Fe3 Y1 in R-3m, #166 by HSE06 → volume 16.9 Å³ per atom
Zr2Ag in I4/mmm by vdW-DF-cx → volume 20.6 Å³ per atom [measured: volume = 21.08 Å³/atom (diffraction)]